First-principles data

A (0001) film of IrZn2Ge (about 8 Å thick (on the ordered crystal's own axes), with Hg for the outermost Zn) was studied in r2SCAN, where its work function equals 5.22 eV.
A Sb atom occupying an As lattice site (Sb_As) (site 1 of 3) in CuGe3As4 (space group Pmn21) (1 in 16) was studied in PBEsol, where its density of states within about 0.4 eV of the Fermi level equals 0.333 states/eV per atom.
A Te atom occupying a Br lattice site (Te_Br) in CuLi4NBr2 (space group Immm) (1 in 10) was studied in HISS, where its net spin moment of the cell equals 1 μB.
A La atom occupying a Ti lattice site (La_Ti) (7-fold site) in Ti5Se4 (space group I4/m) (10% La) was studied in HSE06, where its density of states within about 0.4 eV of the Fermi level equals 0.464 states/eV per atom.
A Cr atom occupying a W lattice site (Cr_W) (3-fold site) in AlWNb2C2 (space group P3m1) (1 in 8) was studied in r2SCAN (remark: doubtful: the cells may differ in a second way, such as a distortion that only some of them made, so their differences needn't come from the stated change), where its substitution energy equals 0.11 eV.
Within B3LYP, CdZnSe2 (space group C2) is found to have a computed widest gap near the Fermi level of 2.075 eV and a computed gap between filled and empty levels of 2.075 eV. Measurements on CdZnSe2 (alloy, F-43m) find a band gap of 2.1 eV (experimental value quoted from Adachi's 2009 compilation).
Within HSE06+D3, a 2D sheet of InTe (space group R-3m) (3 layers) is found to have a computed smallest direct gap of 1.337 eV and a hole mass (harmonic mean over directions) of 3.801 m_e. When InTe (P63/mmc) is measured, the band gap is 2.1 eV (film, 1 layer, scanning tunnelling spectroscopy).
the (100) AuNaO2 surface (space group Cmcm) (7.2 Å film) was studied in HSE06, where its computed smallest direct gap equals 3.261 eV.
The (100) surface of Hf4RhPd (space group Cmmm) (9.2 Å film) was studied in r2SCAN, where its work function equals 3.97 eV.
Within PBEsol, Cd3PbSeS3 (space group Cm) is found to have a transverse speed of sound in a polycrystal of 1.487 km/s, an elastic Debye temperature of 167.9 K and a hole mass (harmonic mean over directions) of 0.726 m_e.
A 2D sheet of SnHf2S6 was studied in r2SCAN, where its electron affinity equals 5.78 eV.
the (110) Cu2PdSc8 surface (space group C2/m) (4.5 Å film) was studied in HSE06, where its computed band gap equals 0.00 eV.